B1 zinc selenide by WC => DOS within ~0.2 eV of EF 0.280 states/eV per atom, ⟨vF⟩ 5.288 10⁵ m/s
titanium molybdenum nitride (TiMoN₂) (P6̄m2, no. 187), under 3 GPa pressure by r2SCAN => DOS within ~0.2 eV of EF 0.275 states/eV per atom, ⟨vF⟩ 2.209 10⁵ m/s
chromium titanium hafnium nitride (CrTiHfN₃) (I4mm, no. 107) by WC => DOS within ~0.2 eV of EF 0.353 states/eV per atom, spin polarization near the Fermi level -11.17 %, largest local spin magnetic moment μ_spin 2.113 μ_B
B2 AuCd (Pm-3m), +1% biaxial strain in the (110) plane by r2SCAN+rVV10 => DOS within ~0.2 eV of EF 0.238 states/eV per atom, ⟨vF⟩ 15.71 10⁵ m/s
Ta₃GeSi₅ (Cm, no. 8), cell parameters taken from W₃GeSi₅ by TPSS => DOS within ~0.2 eV of EF 0.269 states/eV per atom
AgLiH₂O₂ (Pm, no. 6), under 4 GPa pressure by PBEsol => DOS within ~0.2 eV of EF 0.044 states/eV per atom
PtPdNi2Si4 (Pm) by LAK => DOS within ~0.2 eV of EF 0.293 states/eV per atom
tin bismuth bromide (SnBiBr) (P3m1, no. 156), under 1 GPa pressure by PBEsol+D3 => DOS within ~0.2 eV of EF 0.422 states/eV per atom, ⟨vF⟩ 8.163 10⁵ m/s
palladium nickel germanide (PdNiGe₂) (Pmn2₁, no. 31) by revPBE => DOS within ~0.2 eV of EF 0.266 states/eV per atom
NiMo intermetallic (P6̄m2, no. 187), cell parameters taken from NiFe by rev-vdW-DF2 => DOS within ~0.2 eV of EF 0.735 states/eV per atom, ⟨vF⟩ 5.947 10⁵ m/s, largest local spin magnetic moment μ_spin 0.000 μ_B
yttrium hafnium carbide (YHfC₄) (Pmmm, no. 47), ε_biax = +1% in the (001) plane, all other strains zero by PBEsol => DOS within ~0.2 eV of EF 0.208 states/eV per atom, E_strain 3.890 meV/atom, mean in-plane stress σ∥ (positive = tensile) 6.195 GPa
HfSb (Pm-3m), on the lattice of HfPb by PBEsol => DOS within ~0.2 eV of EF 1.112 states/eV per atom, ⟨vF⟩ 4.390 10⁵ m/s
SbNbP₂I₂ (P6̄m2, no. 187) by PBE+D3(BJ) => DOS within ~0.2 eV of EF 0.668 states/eV per atom
Sb₂TeSe (R3̄m, no. 166) by optB88-vdW (remark: doubtful: it relaxed to a cell whose proportions differ from the given one's by over 8%) => DOS within ~0.2 eV of EF 0.707 states/eV per atom, ⟨vF⟩ 9.231 10⁵ m/s
ZrSi₃C₂Ge₂ (R3m, no. 160) by rVV10 (remark: doubtful) => DOS within ~0.2 eV of EF 0.385 states/eV per atom
RuCo₃Ag₂ intermetallic (Pmmm, no. 47), cell parameters taken from RuCo₃Ni₂ by MS2 => DOS within ~0.2 eV of EF 0.704 states/eV per atom, spin polarization near the Fermi level -29.76 %, largest local spin magnetic moment μ_spin 1.765 μ_B
platinum palladium germanide (PtPdGe) (P6̄2m, no. 189) by PBE => DOS within ~0.2 eV of EF 0.243 states/eV per atom
cobalt nickel silicide (Co₅NiSi₃) (Amm2, no. 38) by LDA => DOS within ~0.2 eV of EF 1.111 states/eV per atom, spin polarization near the Fermi level -36.12 %, largest local spin magnetic moment μ_spin 0.748 μ_B
strontium manganese arsenide (SrMn₂As₂) (P3̄m1, no. 164), cell parameters taken from SrMn₂P₂ by r2SCAN => DOS within ~0.2 eV of EF 0.617 states/eV per atom, spin polarization near the Fermi level -8.97 %, largest local spin magnetic moment μ_spin 2.746 μ_B [measured: unstrained SrMn2As2 (trigonal CaAl2Si2-type, P-3m1): ordered moment 3.6 μB (for Mn, neutron diffraction)]
rock-salt HfN (Fm-3m) by LDA => DOS within ~0.2 eV of EF 0.302 states/eV per atom, ⟨vF⟩ 10.99 10⁵ m/s
CrTaS2Se2 (P3m1), +1.5% biaxial strain in the (0001) plane by r2SCAN+rVV10 => DOS within ~0.2 eV of EF 0.554 states/eV per atom, E_strain 6.062 meV/atom, mean in-plane stress σ∥ (positive = tensile) 3.303 GPa
WMoRu₅Ir intermetallic (Amm2, no. 38) by PBEsol => DOS within ~0.2 eV of EF 0.844 states/eV per atom
Pb2HfRuO6 (I4mm) by PBE => DOS within ~0.2 eV of EF 0.286 states/eV per atom, spin polarization near the Fermi level -94.02 %, largest local spin magnetic moment μ_spin 1.042 μ_B
Ti₆GaBSb (P6̄, no. 174), under 4 GPa pressure by PBEsol => DOS within ~0.2 eV of EF 0.658 states/eV per atom
titanium tungsten selenide (TiWSe₂) (P3̄m1, no. 164) by rSCAN => DOS within ~0.2 eV of EF 0.708 states/eV per atom, ⟨vF⟩ 3.958 10⁵ m/s
Sn2Ge5Si (P3m1) by PBE => DOS within ~0.2 eV of EF 0.103 states/eV per atom
bcc iron by PBE => DOS within ~0.2 eV of EF 0.969 states/eV per atom, ⟨vF⟩ 3.949 10⁵ m/s, spin polarization near the Fermi level 45.92 %, shear modulus (VRH average) 82.32 GPa, Hill-averaged Young's modulus 215.4 GPa, elastic modulus C11 273.1 GPa [measured: shear modulus 82 GPa (α bcc), Young's modulus 200 GPa (bcc, 298 K), C11 237 GPa (α, single crystal)]
NbPI (P-6m2), at 1 GPa by LDA => DOS within ~0.2 eV of EF 0.580 states/eV per atom
palladium nickel silicide (PdNiSi₂) (P2₁/m, no. 11), +4.5% (001) biaxial strain by r2SCAN => DOS within ~0.2 eV of EF 0.284 states/eV per atom
Hf2ZrSe4Te2 (P3m1), +1% biaxial strain in the (0001) plane by optB88-vdW => DOS within ~0.2 eV of EF 0.192 states/eV per atom
copper mercury chloride (CuHgCl₄) (P4̄m2, no. 115) by PBE+D3(BJ) (remark: doubtful) => DOS within ~0.2 eV of EF 0.345 states/eV per atom, spin polarization near the Fermi level -58.36 %, largest local spin magnetic moment μ_spin 0.507 μ_B
AlSi₂O₆ (C222, no. 21), ε_biax = -3% in the (001) plane, all other strains zero by PBE => DOS within ~0.2 eV of EF 0.677 states/eV per atom